Computed values

GGA-PBEsol run on InGaAs2 [No. 156], lattice fixed to that of InGaSb2 (remark: without LO-TO splitting) finished: top zone-centre optical mode = 179 cm^-1
LDA run on VMoC2 [P4/mmm] finished: average volume per atom = 9.4 Å3/atom
GGA-PBE run on CuAl [No. 156] finished: calculated density = 5.426 g/cm3, nearest-neighbor distance averaged over all atoms = 2.580 Å, cell parameter a = 2.784 Å, c-axis length = 16.51 Å, avg. NN distance at the Cu site (12 neighbors) = 2.684 Å [experimental value: CuAl (body-centered orthorhombic): density = 5.13 g/cm³]
PET-OMAD-S (machine-learned potential) run on hexagonal close-packed Mg finished: average volume per atom = 22.4 Å3/atom [experimental value: volume = 23.79 Å³/atom (diffraction)]
LDA run on TaMoN2 [No. 187], at 2 GPa finished: calculated band gap E_g = 0.00 eV
GGA-PBEsol run on MnOBr, two-dimensional (2D) nanosheet finished: DOS within ~0.2 eV of E_F = 0.360 states/eV per atom, spin polarization near E_F = 99.38 %, maximum local spin moment = 3.703 Bohr magnetons
MACE-MPA-0 (machine-learned potential) run on Ta2VMn [No. 10] finished: K_0 = 220 GPa
GGA-PBEsol run on BaLa2ZrO6 [No. 14], uniaxial strain ∥ [010]: -3%, transverse dimensions constant finished: nearest-neighbor distance averaged over all atoms = 2.190 Å, minimum first-shell distance around O = 2.076 Å, maximum first-shell bond length around oxygen = 2.528 Å